Simulation summary

1. SnGe2SiO8 in Cmm2: PET-OMat-S (machine-learned potential) volume per atom 10.0 A^3/atom
2. LiGaMo2O8 in P-1, under biaxial strain of -1.2% in the (010) plane: PBEsol volume per atom 12.7 A^3/atom [measured: unstrained LiGaMo2O8 (P-1): volume = 12.93 Å³/atom (293 K, diffraction)]
3. TaNbMo3 in R3m, +3.6% uniaxial strain along [1-100]: PET-OMat-S (machine-learned potential) volume per atom 16.9 A^3/atom
4. zinc-blende ZnO: PBE volume per atom 12.5 A^3/atom [measured: ZnO (P63mc): volume = 11.80 Å³/atom (diffraction)]
5. Li2GaAlO4 in C2/m, under biaxial strain of +2% in the (001) plane: PET-MAD-S 1.6 (machine-learned potential) volume per atom 8.6 A^3/atom
6. InAl2GaO6 in R3, under biaxial strain of +3% in the (0001) plane: PET-OMAD-S+D3(BJ) (machine-learned potential) volume per atom 9.9 A^3/atom
7. Ti2Nb3CrN6 in P3m1, [11-20] axis strained uniaxially by -2%: PBEsol volume per atom 9.7 A^3/atom
8. VNbCP in P-6m2, under biaxial strain of -0.8% in the (10-10) plane: PET-MAD-S 1.6 (machine-learned potential) volume per atom 12.3 A^3/atom
9. SnGeO4 in Cmmm: LAK volume per atom 10.9 A^3/atom
10. HfNbO4 in P-4m2, under an applied pressure of 1.5 GPa: PET-OMat-S (machine-learned potential) volume per atom 11.0 A^3/atom
11. AlBiFe2O6 in C2/m: PBEsol (remark: not the ground state) volume per atom 12.1 A^3/atom
12. Sn2TiTaO6 in Pmm2, under biaxial strain of -1% in the (001) plane: r2SCAN volume per atom 13.1 A^3/atom
13. Ba2ZrTiSe6 in P-3m1, under an applied pressure of 1.5 GPa: SevenNet-0 (machine-learned potential) volume per atom 26.8 A^3/atom
14. Hf2Ti3N5 in R-3m, [0001] axis strained uniaxially by +1.6%: PET-OMat-S (machine-learned potential) volume per atom 10.5 A^3/atom
15. Cu2InAlSe4 in P-3m1: PET-MAD-S 1.6 (machine-learned potential) volume per atom 24.0 A^3/atom
16. Y3Pd4 in R-3, at 1 GPa: MEAM (force field) volume per atom 20.1 A^3/atom
17. SnGeSe2 in Pmn21, under biaxial strain of -0.75% in the (010) plane: rev-vdW-DF2 volume per atom 25.0 A^3/atom
18. rutile vanadium dioxide in P42/mnm, under biaxial strain of +0.8% in the (001) plane: SevenNet-0 (machine-learned potential) volume per atom 10.4 A^3/atom [measured: unstrained VO2 (P42/mnm): volume = 9.77 Å³/atom (diffraction)]
19. CoCuInSb in Pmn21: PBE volume per atom 18.1 A^3/atom
20. In2Ga2AlSb5 in Imm2: PBE volume per atom 32.5 A^3/atom
21. MoReS2Te2 in Pm: PBE+D3(BJ) volume per atom 20.8 A^3/atom
22. FePtNi2 in Pmmm: EAM (force field) volume per atom 11.5 A^3/atom
23. T-lanthanum cuprate in I4/mmm, under biaxial strain of +1.2% in the (110) plane: PBE volume per atom 13.9 A^3/atom [measured: unstrained La2CuO4 (Cmce): volume = 13.63 Å³/atom (diffraction)]
24. Ba2TiSnO6 in P4/mmm, under an applied pressure of 9 GPa: PBE volume per atom 13.1 A^3/atom